Simulation summary

Within GGA-PBEsol, Sn substituting for As (site 2 of 2) in In4As3Sb in I-42m (1 in 12) (remark: doubtful) is found to have a total magnetization of the cell of 0.193 Bohr magnetons and a largest local magnetic moment (spin contribution) of 0.034 Bohr magnetons.
LaNbO4 in I41/a was studied in AM05, where its calculated max. energy gap near E_F equals 4.170 eV and its calculated highest occupied to lowest unoccupied eigenvalue gap equals 4.170 eV. In the lab, LaNbO4 (monoclinic fergusonite, C2/c) shows a band gap of 4.35 eV (powder, UV-vis diffuse reflectance).
Within r²SCAN, the (101) facet of BaLa₂O₂ in I4/mmm (film 4.1 angstroms in thickness) is found to have a mean nearest-neighbour (NN) spacing of 2.647 Å, an extent of the slab's atomic coordinates along the surface normal of 1.908 Å and a closest atom–atom distance of 2.262 Å.
Within r2SCAN+SOC, the (10-10) surface of NbMo6 in R-3 (6.8 Å film) is found to have a work function of 4.4 eV.
BaZrP₂ in C2/m was studied in r²SCAN, where its mean atomic volume equals 25 Å³ per atom.
MgAgP in F4̄3m was studied in HSE12s, where its calculated bandgap energy equals 0.8 eV.
A neutral Ag vacancy in AgCu2 in I4/mmm (27-atom cell) was studied in r2SCAN+D4, where its electronic DOS in a window of about ±0.4 eV centered on the Fermi energy equals 0.262 states/eV per atom.
Ti₂GaC in R3̄m was studied in MS1, where its electronic DOS in a window of about ±0.2 eV centered on the Fermi energy equals 0.311 states/eV per atom and its average Fermi velocity equals 4.744 10⁵ m/s.
An ultrathin sheet of ZrF₄ in Ccce (2L) was studied in HSE06+D3, where its conduction band minimum below the vacuum level equals 3.6 eV.
The (010) facet of AgCuSnTe₃ in P2₁/m (film 6.4 angstroms in thickness) was studied in GGA-PBEsol, where its surface energy γ equals 0.4 J/m^2.
Within GAM, neutral V_W (site 1 of 5) in W₅AlN₆ in P3m1 (48 atoms per supercell) is found to have an electronic DOS in a window of about ±0.4 eV centered on the Fermi energy of 0.502 states/eV per atom.
Within GGA-PBEsol, Sn3Si2 in Cm is found to have an electronic DOS in a window of about ±0.4 eV centered on the Fermi energy of 0.172 states/eV per atom.